compound; space group; case; functional; remark; result; experiment
alpha-zirconium; -; -; PBEsol; -; volume 22.5 Å³/atom; volume 23.28 Å³/atom (diffraction)
B2Al4N5P; P3m1, #156; -; HSE06; -; volume 10.3 Å³/atom; -
chalcopyrite copper aluminum selenide; -; -; PET-OMAD-S (machine-learned potential); -; bulk modulus 70 GPa; bulk modulus 84 GPa (chalcopyrite)
SrAgSi (strontium silver silicide); I-4m2, #119; -; HSE06; -; volume 25.5 Å³/atom; -
TiWCr2 intermetallic; Fm-3m, #225; -; LDA; -; lowest optical phonon at the zone centre (negative if imaginary) 227.3 cm⁻¹; -
Hg2Zn3S2Te3; Imm2; -; r²SCAN; doubtful: the gap is so narrow that the bands may be inverted; mean electron mass 0.06 m_e; -
ordered Mo0.5W0.5V2; F-43m, #216; -; HSE06; -; "Poisson's ratio (Hill average) 0.334; longitudinal speed of sound in a polycrystal 6.256 km/s; transverse speed of sound in a polycrystal 3.122 km/s; elastic Debye temperature 433.6 K"; -
Cu4Ni2Sn3Sb3 (copper nickel tin antimonide); R32, #155; (11-20) plane strained biaxially by +3%; LDA; -; volume 18.1 Å³/atom; -